First-principles data

Q: What does PBEsol, quasi-harmonic to first order give for InPd₂Na [I4/mmm]?
A: The mean linear thermal expansion at 300 K by PBEsol is 17.8 10⁻⁶/K, the mean linear thermal expansion from 300 to 1000 K by PBEsol is 18.4 10⁻⁶/K, the mean Grüneisen parameter at 300 K by PBEsol is 2.19 and the thermal pressure coefficient at 300 K by PBEsol is 5.19 MPa/K.

Q: What does r2SCAN give for Al₆Rh₄Sc [P6̄m2]?
A: The formation energy is -0.81 eV/atom.

Task: estimate the r2SCAN result for Y₄SbTe₃ [Pm3̄m].
Answer: width of the hyperbolic range of photon energy 0.00 eV, chroma C* 8, lightness L* 52, redness a* -1, yellowness b* -8 and least plasma energy over polarisations 4.96 eV

Task: estimate the r2SCAN result for PtCa₂Li [Fm3̄m].
Answer: calculated band gap 0.00 eV

Task: estimate the PBEsol, on the structure from r2SCAN+rVV10, of the electrons alone result for RbPd2Se3 [R-3m].
Answer: refractive index in PBEsol 3.460 and birefringence in PBEsol 1.542

Task: estimate the HSE06 result for NaSbTe₂ [R3̄m].
Answer: calculated least direct gap 1.47 eV
Experiment gives NaSbTe2 (alloy, Fm-3m) a band gap of 0.47 eV.

Task: estimate the r2SCAN result for HfPdBaS₃ [Cmcm].
Answer: calculated band gap 0.37 eV

Q: What does HSE06 give for PbLiF₃ [P4mm]?
A: The calculated band gap is 5.19 eV.